r²SCAN+rVV10 gives Mg3Sc6Hf2Te16 in P-3m1 an E_form of -1.22 eV per atom.
r2SCAN predicts that SnGe2 in Imm2 has a theoretical electronic band gap of 0.00 eV.
r2SCAN gives trilithium nitride in P6/mmm an atomic volume of 10.9 A^3/atom. When it is measured, the volume is 11.36 Å³/atom (diffraction).
r²SCAN+rVV10 gives Tl3(SeO4)2 in R-3m a mass density of 7.27 g/cc, an energy relative to the most stable decomposition products of 12 meV/atom, an atomization energy per atom of 3.58 eV per atom and a N(E_F) of 0.19 per eV per atom.
r²SCAN+rVV10 gives SrCd2As2 in P-3m1 (elements: metals) an E_form of the lowest-energy stoichiometric antisite pair of 2.55 eV.
HSE06 predicts that calcium metavanadate in C2/m has a theoretical electronic band gap of 4.44 eV.
HSE06 gives Zn2Ge3O8 in P4332 a theoretical minimum vertical gap between the valence and conduction bands of 4.63 eV and a theoretical E_gap with SO coupling of 4.58 eV.
G0W0 from r²SCAN gives AgIn5Te4Se4 in P-42m a one-shot GW band gap of 0.94 eV.
r2SCAN predicts that calcium thioaluminate in Pnma has an atomic volume of 21.6 A^3/atom.
HSE06 gives La2Cu2Ti3O10 in Cmce a theoretical electronic band gap of 2.00 eV.
B3LYP predicts that Cu15CdZnB15S32 in P1 has a mass density of 3.93 g/cc and an energy relative to the most stable decomposition products of 92 meV/atom.
HSE06 predicts that Li7CuGa8S16 in P-4 has a theoretical E_gap with SO coupling of 3.48 eV.
RPBE predicts that Ni5BeGe3(10-10) surface in P63/mcm (slab: large) has a H adsorption energy (RPBE) of -0.23 eV, a S adsorption energy (RPBE) of -0.75 eV and a ΔE_H* − ΔE_S* (RPBE) of 0.52 eV.
r2SCAN gives the (010) surface of Ag2In6Ga2As7Te3 in C2 a surface energy per unit area of 0.34 J m-2.
r2SCAN predicts that Sr2Pt2Al in P21/c has an E_form of -0.96 eV per atom.
r²SCAN+rVV10 gives TlHo3(AsO4)4 in Pmmn an atomic volume of 12.8 A^3/atom.
r²SCAN+rVV10 predicts that scandium monotelluride in P42/mcm has an E_form of -1.29 eV per atom.
HSE06 gives Na2LaNbO5 in P4/nmm a theoretical minimum vertical gap between the valence and conduction bands of 4.67 eV.
r2SCAN gives the (001) surface of K3Na2Ag3Sn4O12 in C2/m a surface energy per unit area of 0.66 J m-2.
r2SCAN gives K3Cu3Mo2S7 in P21 an atomic volume of 25.8 A^3/atom.
r²SCAN+U+rVV10 gives TiV2O7(10-1) surface in C2/c an ionization potential (IP) of 7.96 eV.
HSE06 gives CsLaTh2O6 in P-3m1 a theoretical minimum vertical gap between the valence and conduction bands of 4.16 eV, a theoretical E_gap with SO coupling of 4.06 eV, a mass density of 7.90 g/cc and an energy relative to the most stable decomposition products of 59 meV/atom.
r²SCAN+rVV10 gives Mg3WO6 in I4/mmm an E_form of -2.63 eV per atom.
r2SCAN predicts that VAlB3 in P-3m1 has an E_form of -0.40 eV per atom.
r²SCAN, against HSE06's band edges gives interstitial Li in Hf3GeO8 in P-43m a donor ionisation energy (E_C − E_D) of 0.76 eV, an energy of the defect's acceptor level (E_VBM = 0) of 5.34 eV and a depth of the deepest CTL from the closest band edge of 0.76 eV.
r2SCAN gives InTa3S6 in P-62m a mass density of 6.19 g/cc, an energy relative to the most stable decomposition products of 7 meV/atom, an atomization energy per atom of 5.54 eV per atom and a N(E_F) of 0.43 per eV per atom.
r2SCAN predicts that Bi10As14O35 in P1 has a theoretical minimum vertical gap between the valence and conduction bands of 2.56 eV.
HSE06 predicts that columbite-type magnesium metavanadate has a theoretical minimum vertical gap between the valence and conduction bands of 3.61 eV.
HSE06 predicts that CaBePH in P4/nmm (remark: or more) has a largest principal hole effective mass (HSE06) of 50 m_0.
r²SCAN, with faces that a learned potential relaxed and DFT didn't gives Bi2Si4O11 in P42/m a 5 nm particle formation energy from slabs optimized with a machine learning potential rather than DFT of -2.382 eV per atom.
r2SCAN predicts that PbTcO3 in Imma has an E_form of -1.50 eV per atom.
the study of a defect (r²SCAN+rVV10, against HSE06's band edges) predicts that the C_N defect in CuSi2N3 in Cmc21 has a defect formation energy E_f (E_F at midgap, most favorable chemical potentials) of 2.53 eV.